Simulation summary

compound; space group; system; method; remark; result; measured
paramelaconite (Cu4O3); -; -; DFT (PBEsol); -; "density of states within about 0.4 eV of the Fermi level 0.444 states/eV per atom; spin polarisation near the Fermi level 3.57 %; largest spin moment on one atom 0.260 μB"; ordered moment 0.46 μB (single crystal, for Cu, single-crystal neutron diffraction)
wurtzite AlN; P63mc; -0.5% uniaxial strain along [0001]; r2SCAN meta-GGA; -; "energy relative to the unstrained cell 0.278 meV/atom; uniaxial stress, positive in tension -1.704 GPa"; -
TeY2Zn2; P-6m2; -; PET-OMat-S (machine-learned potential); -; volume 24.6 Å³/atom; -
Cd2HgSSe2; P3m1; -; MACE-MPA-0 (machine-learned potential); without LO-TO splitting; top optical phonon 195 cm-1; -
AlAs5Ga4; Imm2; -; r2SCAN meta-GGA; without LO-TO splitting; top optical phonon 365 cm-1; -
AsCuNa2; Cmcm; +2% strain applied along the [001] axis; DFT-LDA; -; lowest optical phonon at the zone centre (negative if imaginary) 95.25 cm⁻¹; -
inverse Heusler CoGeTi2; -; -; DFT (PBEsol); -; volume 13.7 Å³/atom; -
BrC2N2Rb; C2/m; -; DFT (PBEsol); -; "shortest distance from Br to its first shell of neighbours 2.098 Å; longest distance from Br to its first shell of neighbours 2.098 Å"; -